DFT-LDA gives a Pb-on-Sc substitution (PbSc) in AlInSc₂N₄ [C2/m] (1 out of 8) (remark: doubtful: the moment doesn't fit the electron count, so bands are partly filled on this k-mesh) a computed widest band gap in the vicinity of the Fermi level of 0.690 eV and a computed electronic gap between occupied and empty levels of 0.000 eV.

DFT (PBE) predicts that the neutral Si vacancy (VSi) (site 2 of 5) in ordered Ge₀.₅Si₂.₅N₄ [Pm] (28-atom supercell) has a computed widest band gap in the vicinity of the Fermi level of 3.045 eV and a computed electronic gap between occupied and empty levels of 0.000 eV.

HSEsol gives a Co-on-Li substitution (CoLi) in NbTaLiNaO₆ [R3] (1 out of 4) (remark: doubtful) a computed widest band gap in the vicinity of the Fermi level of 1.198 eV.

HSE06@PBE predicts that the neutral Y vacancy (VY) in M'-TaYO₄ (24-atom supercell) has a computed widest band gap in the vicinity of the Fermi level of 3.408 eV, a computed electronic gap between occupied and empty levels of 0.966 eV, a total spin moment ms of the cell of 3 Bohr magnetons and a maximum site-projected spin moment of 0.311 Bohr magnetons. When TaYO4 (P2/c) is measured, the optical gap is 5.1 eV (at an unstated temperature, from absorption and luminescence, on a powder).

WC gives ZnCdSSe [R3m] a computed widest band gap in the vicinity of the Fermi level of 0.423 eV and a computed electronic gap between occupied and empty levels of 0.423 eV. Experimentally, Cd0.5Zn0.5S0.5Se0.5 (wurtzite, P63mc) has a band gap of 2.45 eV (film, 300 K, optical transmission).

RPBE predicts that the neutral Na vacancy (VNa) in CuNaSe [P4/nmm] (24-atom supercell) has a computed widest band gap in the vicinity of the Fermi level of 0.534 eV and a computed electronic gap between occupied and empty levels of 0.000 eV.

DFT (PBEsol) gives N substituting for O (next to 2 Al and 2 In) in InAlO3 [R32] (4.17% N) a computed widest band gap in the vicinity of the Fermi level of 1.457 eV and a computed electronic gap between occupied and empty levels of 0.530 eV.

LAK gives a F-on-O substitution (FO) (site 1 of 3) in Te₂GeO₆ [P2₁/c] (8.33% F substitution) (remark: doubtful) a computed widest band gap in the vicinity of the Fermi level of 1.723 eV.

HSE06 hybrid DFT gives a Zn-on-Al substitution (ZnAl) in ordered Ga₀.₆Al₀.₄N [I4̄m2] (25% Zn substitution) a computed widest band gap in the vicinity of the Fermi level of 3.082 eV, a computed electronic gap between occupied and empty levels of 0.000 eV, a total spin moment ms of the cell of 0.981 Bohr magnetons and a maximum site-projected spin moment of 0.152 Bohr magnetons. When Ga0.6Al0.4N (alloy, wurtzite, P63mc) is measured, the band gap is 4.22 eV (film, 295 K, optical transmission).

DFT (PBE) predicts that Cd₆SSe₅ [P3m1] has a computed widest band gap in the vicinity of the Fermi level of 0.558 eV and a computed electronic gap between occupied and empty levels of 0.558 eV.

r²SCAN0 gives InSc₅N₆ [Cmmm] a computed widest band gap in the vicinity of the Fermi level of 2.415 eV and a computed electronic gap between occupied and empty levels of 2.415 eV.

DFT (PBEsol) predicts that a N-on-O substitution (NO) (site 2 of 2) in ZrBaO₃ [I4/mcm] (16.7% N substitution) has a computed widest band gap in the vicinity of the Fermi level of 1.758 eV and a computed electronic gap between occupied and empty levels of 0.000 eV. Experiment gives undoped ZrBaO3 (Pm-3m) a band gap of 4.97 eV (powder, 295 K, diffuse reflectance).

HSE06@PBE gives neutral Te on the Se site (TeSe) in WSeTe [P6₃mc] (24-atom supercell) a computed widest band gap in the vicinity of the Fermi level of 1.150 eV and a computed electronic gap between occupied and empty levels of 1.150 eV.

r²SCAN+rVV10 gives 3R-MoSSe [R3m] a computed widest band gap in the vicinity of the Fermi level of 0.932 eV and a computed electronic gap between occupied and empty levels of 0.932 eV. When MoSSe (P3m1) is measured, the optical gap is 1.68 eV (film, 1 layer, photoluminescence).

DFT (PBEsol) gives neutral P on the Cl site (PCl) in FePCl [Pmn2₁] (24-atom supercell) a computed widest band gap in the vicinity of the Fermi level of 0.205 eV and a computed electronic gap between occupied and empty levels of 0.205 eV.

HSE06@PBE gives the neutral O vacancy (VO) (site 4 of 4) in Mg₄GeSiO₈ [P3m1] (28-atom supercell) a computed widest band gap in the vicinity of the Fermi level of 4.092 eV and a computed electronic gap between occupied and empty levels of 4.092 eV.

r2SCAN meta-GGA gives Zr substituting for Ti in TiSnO4 [Cmmm] (1 in 4) a computed widest band gap in the vicinity of the Fermi level of 2.329 eV and a computed electronic gap between occupied and empty levels of 2.329 eV.

HSE06@PBE predicts that a neutral Sn-on-Ge antisite (next to 2 Ge, 1 Si and 1 Sn) in Sn3Ge4Si3 [P1] (30-atom cell) has a computed widest band gap in the vicinity of the Fermi level of 0.669 eV and a computed electronic gap between occupied and empty levels of 0.669 eV.

PBEsol0 predicts that wurtzite GeC [P6₃mc] has a computed widest band gap in the vicinity of the Fermi level of 3.814 eV and a computed electronic gap between occupied and empty levels of 3.814 eV.

PBE+D3(BJ) gives Cr substituting for W in WMoS2Se2 [P3m1] (1 in 4) (remark: doubtful) a computed widest band gap in the vicinity of the Fermi level of 0.557 eV and a computed electronic gap between occupied and empty levels of 0.557 eV. As measured, WMoS2Se2 (alloy, P63/mmc) has an optical gap of 1.74 eV (nanostructure, UV-Vis absorbance).

PBE0 predicts that the neutral N vacancy (VN) (site 4 of 4) in alpha-Si₃N₄ (28-atom supercell) has a computed widest band gap in the vicinity of the Fermi level of 3.464 eV, a computed electronic gap between occupied and empty levels of 0.000 eV, a total spin moment ms of the cell of 1 Bohr magnetons and a maximum site-projected spin moment of 0.116 Bohr magnetons. Experiment gives undoped Si3N4 (P31c) an optical gap of 5.6 eV (powder, diffuse reflectance edge).

HSE06@PBE gives ordered Ga₀.₅Al₀.₅Sb [R3m] a computed widest band gap in the vicinity of the Fermi level of 0.802 eV and a computed electronic gap between occupied and empty levels of 0.802 eV.

DFT (PBEsol) gives a C-on-N substitution (CN) (next to 3 Ge) in ordered Ge₂.₅Si₀.₅N₄ [I4̄] (1 out of 16) a computed widest band gap in the vicinity of the Fermi level of 0.971 eV and a computed electronic gap between occupied and empty levels of 0.767 eV.

r2SCAN meta-GGA gives a Cd-on-In substitution (CdIn) in InI [C2/c] (1 out of 14) a computed widest band gap in the vicinity of the Fermi level of 0.792 eV and a computed electronic gap between occupied and empty levels of 0.000 eV.

HSE06 hybrid DFT gives AlFeBi₂O₆ [R3] a computed widest band gap in the vicinity of the Fermi level of 3.076 eV, a computed electronic gap between occupied and empty levels of 3.076 eV and a maximum site-projected spin moment of 4.193 Bohr magnetons.

HSEsol gives the neutral Mn vacancy (VMn) in Ti₂NiMnO₆ [R3] (40-atom supercell) (remark: doubtful) a computed widest band gap in the vicinity of the Fermi level of 1.111 eV.

HSE06 hybrid DFT gives a neutral O interstitial in BaSrTi2O6 [Cm] (30-atom cell) a computed widest band gap in the vicinity of the Fermi level of 3.504 eV and a computed electronic gap between occupied and empty levels of 3.504 eV. Experiment gives Ba0.5Sr0.5TiO3 (alloy, Pm-3m) an optical gap of 3.2 eV (film, spin-coated at 8000 rpm on Si, annealed at 850 C, Tauc plot from reflectance).

HSE06@PBE predicts that sinoite (Si₂N₂O) has a computed widest band gap in the vicinity of the Fermi level of 6.510 eV and a computed electronic gap between occupied and empty levels of 6.510 eV.

B3LYP gives the neutral Sb vacancy (VSb) in Li₆SbBi [R3̄m] (biaxial ε∥ = -0.5% in (0001) ({111} in cubic indices), 32 atoms/cell) (remark: doubtful) a computed widest band gap in the vicinity of the Fermi level of 0.374 eV.

PBE+D3(BJ) predicts that As substituting for Se (site 2 of 6) in WMoSe3Te [P3m1] (1 in 18) has a computed widest band gap in the vicinity of the Fermi level of 0.369 eV and a computed electronic gap between occupied and empty levels of 0.000 eV.

DFT-LDA gives neutral Si on the C site (SiC) (site 1 of 2) in SiC [P6̄m2] (36-atom supercell) a computed widest band gap in the vicinity of the Fermi level of 1.042 eV and a computed electronic gap between occupied and empty levels of 1.042 eV. Measurements on undoped SiC (phase not stated) find a band gap of 3.26 eV.

DFT (PBEsol) gives a Cu-on-Cd substitution (CuCd) in Sr2PbO4-type SnCd₂O₄ (1 out of 8) a computed widest band gap in the vicinity of the Fermi level of 0.255 eV and a computed electronic gap between occupied and empty levels of 0.000 eV.